First-principles data

C8H12S4 [P-1]
functional: vdW-DF-cx
theoretical energy gap: 1.28 eV

hcp aluminum, -0.8% uniaxial strain along [0001]
functional: HSE
theoretical energy gap: 0.00 eV
expt.: unstrained Al (Fm-3m): band gap = 0 eV (a metal, no gap)

indium nitride (InN) [P-6m2]
functional: DFT-LDA
theoretical energy gap: 0.00 eV
expt.: InN (phase not stated): band gap = 0.7 eV (approximate, revised value)

Bi2OS2 [P4/nmm]
functional: DD-r2SCANH
theoretical energy gap: 1.31 eV
expt.: optical gap = 0.99 eV (from a Tauc plot that assumes a direct transition, at an unstated temperature, by diffuse reflectance, on a powder)

As3AuO6 [C2/m], at 2 GPa
functional: HSE
theoretical energy gap: 1.21 eV

Mg2Co2Pb [P4/mbm]
functional: PBEsol+SOC
theoretical energy gap: 0.00 eV

Rb2HgSe2 [C2/m]
functional: WC
theoretical energy gap: 1.49 eV

Al5NAs2Bi2 [R3m], on the lattice of Al5NAs2Sb2
functional: GGA-PBEsol
theoretical energy gap: 0.00 eV

hexagonal InGaO3 [P63/mmc], +2.25% shear strain between [1-100] and [0001]
functional: HSE
theoretical energy gap: 3.28 eV
expt.: unstrained InGaO3 (β-Ga2O3 type, C2/m): band gap = 3.3 eV (approximate)

Ca3Mg [Cmcm]
functional: r2SCAN+rVV10
theoretical energy gap: 0.00 eV

Cu2Sb-type manganese aluminum germanide [P4/nmm], +1% uniaxial strain along [100]
functional: GGA-PBEsol
theoretical energy gap: 0.00 eV
expt.: unstrained MnAlGe (P4/nmm): band gap = 0 eV (metallic, no gap)

Pb3STeSe [C2/m], +2.4% biaxial strain in the (100) plane
functional: r²SCAN
theoretical energy gap: 0.55 eV

HfPd2In [P4/mmm], +0.8% biaxial strain in the (001) plane
functional: r2SCAN+SOC
theoretical energy gap: 0.00 eV
expt.: unstrained HfPd2In (Heusler, Fm-3m): band gap = 0 eV (a metal, no gap)

CuSc2AlO5 [P3m1], on the lattice of CuGa2AlO5
functional: HSE
theoretical energy gap: 1.69 eV

AgCuHgSnTe4 [I-4]
functional: PBEsol0
theoretical energy gap: 0.75 eV

ZrV2Se4Te2 [P3m1], spins alternating (10-10) planes
functional: HSE
theoretical energy gap: 0.00 eV

SrTlO6Br [P312], on the lattice of SrTlO6I
functional: DD-r2SCANH
theoretical energy gap: 3.12 eV

Nb4SO7 [R3]
functional: DFT-LDA
theoretical energy gap: 0.00 eV

Ge3Si2C [P3m1], +1% biaxial strain in the (10-10) plane
functional: GFN1-xTB (tight binding)
theoretical energy gap: 0.00 eV

Hf4Ni4TlInSb2 [I-4], on the lattice of Hf4Pt4TlInSb2
functional: r2SCAN+rVV10
theoretical energy gap: 0.34 eV

BaFePtP2 [F222], -3% uniaxial strain along [110]
functional: PBEsol+DMFT
theoretical energy gap: 0.00 eV

FeIr6Cu [P4/mmm], -3.6% uniaxial strain along [110]
functional: HSE12s
theoretical energy gap: 0.00 eV

La2PtNi3 [R-3m], on the lattice of Ca2PtNi3
functional: SG4
theoretical energy gap: 0.00 eV

stannite Cu2HgSiTe4 [I-42m], at 2 GPa
functional: HSE
theoretical energy gap: 0.93 eV